Calculated properties

Q: What does r2SCAN meta-GGA give for ScGaAl in Pnma?
A: The density of electronic states g(E) within roughly 0.4 eV on either side of the Fermi level is 0.513 states/eV per atom.

Q: What does r2SCAN meta-GGA give for a neutral yttrium interstitial (Y_{i}) in Y8Ni in P-62m (supercell of 27 atoms)?
A: The density of electronic states g(E) within roughly 0.4 eV on either side of the Fermi level is 1.145 states/eV per atom.

Task: estimate the HSEsol result for a neutral copper-on-platinum antisite defect (Cu_{Pt}) (next to 11 Cu and 1 Pt) in Pt3Cu8 in C2/m (supercell of 33 atoms) (remark: doubtful: the k-mesh, or the interpolation on it, may be too coarse).
Answer: density of electronic states g(E) within roughly 0.4 eV on either side of the Fermi level 0.221 states/eV per atom

Q: What does DFT (PBEsol) give for magnesium-site iron (Fe_{Mg}) in Ba2MgRuO6 in Fm-3m (substitution level 1/4) (remark: not the ground state)?
A: The density of electronic states g(E) within roughly 0.4 eV on either side of the Fermi level is 0.469 states/eV per atom, the spin polarisation near the Fermi level is 43.21 %, the net μ_spin per cell is 11.86 μ_B and the largest local magnetic moment (spin contribution) is 3.602 μ_B.

Task: estimate the r2SCAN+rVV10 result for vanadium-site antimony (Sb_{V}) in corundum-type vanadium sesquioxide (substitution level 1/16).
Answer: density of electronic states g(E) within roughly 0.4 eV on either side of the Fermi level 0.432 states/eV per atom, spin polarisation near the Fermi level 99.55 %, net μ_spin per cell 30 μ_B and largest local magnetic moment (spin contribution) 1.719 μ_B

Q: What does AM05 give for zirconium-site tungsten (W_{Zr}) (next to 6 N) in HfZr3CN3 in P4mm (substitution level 1/12)?
A: The density of electronic states g(E) within roughly 0.4 eV on either side of the Fermi level is 0.303 states/eV per atom.

Task: estimate the r2SCAN+SOC result for strontium-site barium (Ba_{Sr}) (site 2 of 2) in Sr3TaAl2O9 in P-3m1 (substitution level 1/9).
Answer: density of electronic states g(E) within roughly 0.4 eV on either side of the Fermi level 0.359 states/eV per atom

Task: estimate the WC result for arsenic-site gallium (Ga_{As}) in Ni2As in Fm-3m (x_Ga = 25%).
Answer: density of electronic states g(E) within roughly 0.4 eV on either side of the Fermi level 0.712 states/eV per atom

Task: estimate the SOGGA11 result for gallium-site zinc (Zn_{Ga}) (site 5 of 5) in Ga5AlN3As3 in P3m1 (substitution level 1/15) (remark: doubtful: the cell isn't fully relaxed).
Answer: density of electronic states g(E) within roughly 0.4 eV on either side of the Fermi level 0.141 states/eV per atom

Q: What does r2SCAN+rVV10 give for BaMnFeAs2 in I-4m2 (remark: doubtful: the run may have ended in a false, metastable or unconverged electronic or spin state)?
A: The density of electronic states g(E) within roughly 0.4 eV on either side of the Fermi level is 0.656 states/eV per atom and the spin polarisation near the Fermi level is -27.15 %.

Task: estimate the MGGAC result for selenium-site nitrogen (N_{Se}) (site 1 of 2) in niobium diselenide in P6_3/mmc (x_N = 12.5%).
Answer: density of electronic states g(E) within roughly 0.4 eV on either side of the Fermi level 0.483 states/eV per atom

Task: estimate the SOGGA result for hcp Co in P63/mmc.
Answer: density of electronic states g(E) within roughly 0.4 eV on either side of the Fermi level 0.985 states/eV per atom, spin polarisation near the Fermi level -55.19 % and largest local magnetic moment (spin contribution) 1.627 μ_B
As measured, it has an ordered moment of 1.71 μB (powder, for Co).